Calculations on Al₅P₄Sb [I-4, no. 82] with TPSS yield an average volume per atom of 22.2 Å³ per atom.
With PBE+D3(BJ), we obtain for MoSSe [P-6m2, no. 187] a theoretical bandgap of 0.68 eV. Experiment gives MoSSe (P3m1) an optical gap of 1.68 eV (film, 1 layer, photoluminescence).
With vdW-DF2, we obtain for vanadium(V) oxide arsenate [P-1, no. 2] (under biaxial strain of +3% in the (001) plane) a strain energy Es of 9.874 meV atom⁻¹ and an average in-plane stress (σxx + σyy)/2 (tensile > 0) of 3.221 GPa.
Calculations on Hg₂SSe [P-4m2, no. 115] (+1% [001] uniaxial strain) with HSE06 yield a theoretical bandgap of 0.00 eV.
Calculations on Rb2AuCuO4 [Amm2] with SevenNet-0 (machine-learned potential) yield a G_Hill of 12.15 GPa, a Young's modulus (Voigt–Reuss–Hill average) of 32.04 GPa, a Hill-averaged Poisson ratio of 0.319, a vL (polycrystal) of 3.087 km/s, a shear sound speed (polycrystalline) of 1.591 km/s and a Debye temperature from elastic constants of 190.9 K.
With PBEsol, we obtain for WNi2Al [Fm-3m] (at 8 GPa) an average DOS within approximately ±0.2 eV of the Fermi level of 0.626 states/eV per atom.
With GW (G₀W₀@PBE), we obtain for In₂PAs [P-4m2, no. 115] a theoretical bandgap of 0.63 eV.
Calculations on AgZn [Pm-3m, no. 221] (lattice parameters set to AgCd values) with MS2 yield an average DOS within approximately ±0.2 eV of the Fermi level of 0.263 states/eV per atom and an average Fermi velocity of 14.62 10⁵ m/s.
Calculations on TlInS2-III [P63/mmc] with SevenNet-0 (machine-learned potential) yield a G_Hill of 16.66 GPa, a Young's modulus (Voigt–Reuss–Hill average) of 44.13 GPa, a second-order elastic constant C11 of 65.59 GPa, a second-order elastic constant C12 of 31.61 GPa, a second-order elastic constant C13 of 27.55 GPa and a second-order elastic constant C33 of 72.77 GPa.
Calculations on In₂GaAsSb₂ [P3m1, no. 156] with RPBE yield an average volume per atom of 33.2 Å³ per atom.
With PBE, we obtain for Pb₂HfSnO₆ [I4mm, no. 107] (lattice parameters set to Pb₂TiSnO₆ values) a theoretical bandgap of 2.52 eV.
Calculations on CaCuHfO4 [I4mm] with SevenNet-l3i5 (machine-learned potential) yield a formation energy of -2.42 eV per atom.
With PET-MAD-S 1.6 (machine-learned potential), we obtain for Mg₂PI [P3m1, no. 156] a second-order elastic constant C44 of 8.72 GPa and a Hill-averaged Poisson ratio of 0.306.
With rVV10, we obtain for W₂Mo₂Se₇Te [Cm, no. 8] (under biaxial strain of +1.5% in the (100) plane) a strain energy Es of 5.579 meV atom⁻¹ and an average in-plane stress (σxx + σyy)/2 (tensile > 0) of 2.660 GPa.
With LDA, we obtain for Sr₂ZnN₂ [I4/mmm, no. 139] (remark: doubtful) an average ε∞ of 6.420 and an orientationally averaged refractive index in the long-wavelength limit of 2.534.
Calculations on Al₂PSb [R3m, no. 160] with PBEsol yield an average volume per atom of 24.5 Å³ per atom.